Simulation summary

* V2ZrO6 in #61: r2SCAN+U+rVV10 maximum atomic magnetic moment μ_max 0.74 Bohr magnetons, spontaneous magnetization 0.00 T, E(lowest non-FM order) − E(FM) -1 meV per magnetic atom
* Ir2TiO7 in #4: r2SCAN+rVV10 maximum atomic magnetic moment μ_max 0.58 Bohr magnetons, spontaneous magnetization 0.00 T, abs(P(E_F)) 0.00 %, E(lowest non-FM order) − E(FM) -7 meV per magnetic atom
* nickel tantalate in #146: r2SCAN+U maximum atomic magnetic moment μ_max 1.68 Bohr magnetons, spontaneous magnetization 0.00 T, E(lowest non-FM order) − E(FM) -1.2 meV per magnetic atom; vs expt.: NiTa2O6 (P42/mnm): ordered moment 1.6 μB (for Ni, 1.5 K, neutron powder diffraction)
* MoSr2O4 in #139: HSE06 hybrid DFT maximum atomic magnetic moment μ_max 0.94 Bohr magnetons, spontaneous magnetization 0.00 T
* V4MnO5 in #194: r2SCAN+U maximum atomic magnetic moment μ_max 4.15 Bohr magnetons, spontaneous magnetization 0.00 T, E(lowest non-FM order) − E(FM) -418 meV per magnetic atom
* RaFe2O3(OH)2·9H2O in #2: r2SCAN+U+rVV10 maximum atomic magnetic moment μ_max 3.70 Bohr magnetons, spontaneous magnetization 0.00 T, E(lowest non-FM order) − E(FM) -237 meV per magnetic atom
* YZr2Te3 in Amm2: r2SCAN+rVV10 (remark: the magnetic order is undecided) maximum atomic magnetic moment μ_max 0.18 Bohr magnetons, spontaneous magnetization 0.06 T, abs(P(E_F)) 5 %, E(lowest non-FM order) − E(FM) 3 meV per magnetic atom
* NbAgSiS4 in #38: r2SCAN+rVV10 maximum atomic magnetic moment μ_max 0.28 Bohr magnetons, spontaneous magnetization 0.00 T, abs(P(E_F)) 1 %, E(lowest non-FM order) − E(FM) -13 meV per magnetic atom
* Fe2W4Ge in #129: r2SCAN meta-GGA (remark: the magnetic order is undecided) maximum atomic magnetic moment μ_max 2.81 Bohr magnetons, spontaneous magnetization 0.59 T, abs(P(E_F)) 14 %, E(lowest non-FM order) − E(FM) 0.0 meV per magnetic atom
* copper zirconate in #2: r2SCAN meta-GGA maximum atomic magnetic moment μ_max 0.60 Bohr magnetons, E(lowest non-FM order) − E(FM) -50 meV per magnetic atom
* Co4CrTi3Si4 in #189: r2SCAN meta-GGA (remark: the magnetic order is undecided) maximum atomic magnetic moment μ_max 2.75 Bohr magnetons, spontaneous magnetization 0.11 T, abs(P(E_F)) 12 %, E(lowest non-FM order) − E(FM) -26 meV per magnetic atom
* MoCrF7 in #14: r2SCAN+U+rVV10 maximum atomic magnetic moment μ_max 2.38 Bohr magnetons, spontaneous magnetization 0.00 T, E(lowest non-FM order) − E(FM) -7 meV per magnetic atom
* WCr4O12 in #15: r2SCAN+U maximum atomic magnetic moment μ_max 2.30 Bohr magnetons, spontaneous magnetization 0.00 T, E(lowest non-FM order) − E(FM) -14 meV per magnetic atom
* Fe4Nb4Ge3Si4 in #139: r2SCAN meta-GGA maximum atomic magnetic moment μ_max 1.91 Bohr magnetons, spontaneous magnetization 0.00 T, abs(P(E_F)) 0.00 %, E(lowest non-FM order) − E(FM) -43 meV per magnetic atom
* cubic cobalt diselenide in #205: r2SCAN+rVV10 maximum atomic magnetic moment μ_max 1.09 Bohr magnetons, spontaneous magnetization 0.23 T, abs(P(E_F)) 97 %, E(lowest non-FM order) − E(FM) 98.8 meV per magnetic atom
* NiNa2Br4 in #55: r2SCAN meta-GGA maximum atomic magnetic moment μ_max 1.57 Bohr magnetons, spontaneous magnetization 0.00 T, E(lowest non-FM order) − E(FM) -3 meV per magnetic atom